Computed values

PBE0-1/3 run on 3R beta-CuCNS (R3m), Fe-for-Cu substitution, 1/8 substitution finished: calculated width of the largest electronic gap close to E_F = 4.000 eV, calculated energy of the lowest unoccupied state relative to the highest occupied state = 4.000 eV, M_tot per cell = 3 Bohr magnetons, maximum atom-resolved spin moment = 2.619 Bohr magnetons; vs measured: undoped CuCNS (beta, hexagonal (rhombohedral), R3m): band gap = 3.6 eV (powder, UV-visible absorption)
optB86b-vdW run on B5P2AsSb2 (Imm2), (0 1 0) surface plane, 6.8 Å thick layer (remark: doubtful: the gap is so narrow that the bands may be crossed or inverted) finished: calculated band gap = 0.08 eV
HSE06 run on La6CSb2 (Fm-3m), (111) surface, 17.3 Å film finished: workfunction = 2.78 eV
HSE06+D3(BJ) run on ScSbS3 (P21/m) finished: E_f = -1.32 eV atom⁻¹
PBEsol+U+D3(BJ) run on Rb2CuAuO4 (Amm2) (remark: doubtful: it includes the strain energy of another functional's geometry) finished: energy of mixing ΔE_mix (reference states: RbCuO2 and RbAuO2, both in space group Cmcm) = 11.86 meV per atom
GGA-PBEsol run on Ag3PdHf2 (P4mm), Au-for-Pd substitution, 1/4 substitution finished: density of electronic states g(E) within roughly 0.4 eV on either side of the Fermi level = 0.406 states/eV per atom
GGA-PBEsol run on SnCuRhMg (F-43m), (1 1 0) surface plane, 11.1 Å thick layer finished: calculated band gap = 0.00 eV
rVV10 run on 4Hb-TaS2 (P63/mmc), Gd substituting for Ta (site 2 of 2), 6.25% Gd finished: lattice parameter a = 3.419 Å, c lattice constant = 23.92 Å, doped-site bond distance d_avg, averaged over the 6 nearest neighbours = 2.666 Å, volume change per atom = 2.070 %
HSE06 run on InBa2Te4 (P21/m), (1 0 0) surface plane, 7.8 Å thick layer (remark: doubtful: it includes the strain energy of another functional's geometry) finished: E_surf = 0.34 J/m2
MS-PBEl run on Al3IrMg2 (P63/mmc) finished: density of electronic states g(E) within roughly 0.4 eV on either side of the Fermi level = 0.394 states/eV per atom
PET-MAD-S 1.6 (machine-learned potential) run on CaPdSn2 (Cmcm) finished: E_f = -0.68 eV atom⁻¹
r²SCAN run on GaHf2C (P63/mmc), (11-20) surface plane, 8.1 Å thick layer finished: E_surf = 2.40 J/m2
LDA run on B11 TiAg (P4/nmm) finished: density of electronic states g(E) within roughly 0.4 eV on either side of the Fermi level = 0.608 states/eV per atom
r²SCAN run on Fe3Pd2Pt2Ni2 (Cm) finished: mean atomic volume = 13.3 Å3/atom
HSE06 run on In5AgMg4 (P4/mmm), (1 1 0) surface plane, 9.1 Å thick layer (remark: doubtful) finished: density of electronic states g(E) within roughly 0.2 eV on either side of the Fermi level = 0.449 states/eV per atom
PET-OMat-S (machine-learned potential) run on Ba2TaS2Se2 (I4/mmm), (001) surface, 16.1 Å film finished: E_surf = 0.23 J/m2
r²SCAN run on SrMoF6 (P312) finished: lattice parameter a = 5.392 Å, c lattice constant = 5.355 Å
PET-OMat-S (machine-learned potential) run on RuZr6TeSe (P-6) finished: bulk modulus B = 109 GPa
HISS run on mercury(II) iodide, freestanding sheet finished: ionization energy = 7.40 eV
PET-OMAD-S (machine-learned potential) run on SnLaSe (I4/mmm), (1 0 0) surface plane, 6.3 Å thick layer finished: E_surf = 0.76 J/m2
r²SCAN run on In7P4As3 (Cm), neutral As-on-In antisite (site 4 of 7), 42-atom cell finished: calculated width of the largest electronic gap close to E_F = 0.469 eV, calculated energy of the lowest unoccupied state relative to the highest occupied state = 0.469 eV
r2SCAN+rVV10+SOC run on Ta2NbSb (P42/mmc), neutral Sb vacancy, 32-atom cell, from the pure elements finished: ΔE_f = 5.56 eV
GGA-PBEsol run on BaAg3Sn (I4mm), (100) surface, 9.9 Å film finished: E_surf = 0.76 J/m2
MS2 run on ordered Ga0.5Al1.5NAs (P3m1), Te-for-As substitution (next to 4 Al), 1/8 substitution (remark: doubtful: it includes the strain energy of another functional's geometry) finished: energy of substitution = 0.94 eV
PET-OMat-S (machine-learned potential) run on Ti2ZrCo2Ge4 (C2/m) finished: bulk modulus B = 137 GPa
HSE06 run on TaMo8 (I4/mmm), Pb substituting for Mo (next to 6 Mo and 2 Ta), 1 in 24 finished: density of electronic states g(E) within roughly 0.4 eV on either side of the Fermi level = 0.457 states/eV per atom
r²SCAN run on Sn2Rh2Sr (P4/nmm) finished: mean atomic volume = 22.2 Å3/atom
r²SCAN run on Cu2CaSr2 (P4/mbm), neutral interstitial Ar atom, cell size N_atoms = 30 finished: largest displacement of a host atom = 0.468 Å
r2SCAN+D3(BJ) run on 1T-hafnium(IV) telluride, S-for-Te substitution, 1/18 substitution finished: density of electronic states g(E) within roughly 0.4 eV on either side of the Fermi level = 0.178 states/eV per atom
r²SCAN run on ZrTi2Co2Si3 (Cmcm) finished: mean atomic volume = 14.1 Å3/atom
HSE12s run on Cu2Sb-type manganese aluminum germanide (P4/nmm) finished: density of electronic states g(E) within roughly 0.4 eV on either side of the Fermi level = 0.282 states/eV per atom, spin polarisation near the Fermi level = -21.37 %, maximum atom-resolved spin moment = 3.810 Bohr magnetons; vs measured: ordered moment = 1.4 μB (powder, for Mn, neutron diffraction)
HSE06 run on CuGe2As3 (Imm2), (1 0 0) surface plane, 4.0 Å thick layer finished: calculated min. direct gap = 1.008 eV